How well do first-principles methods describe CaFe4Al8 (I4/mmm)?

### Lattice constant a
| source | value | notes |
|---|---|---|
| lab | 8.85 Å | ThMn12 type, X-ray diffraction |
| lab | 8.777 Å | single crystal, 295 K, single-crystal XRD |
| r2SCAN | 8.757 Å | calculated |

### Lattice constant c
| source | value | notes |
|---|---|---|
| lab | 5.077 Å | single crystal, 295 K, single-crystal XRD |
| lab | 4.89 Å | ThMn12 type, X-ray diffraction |
| r2SCAN | 5.028 Å | calculated |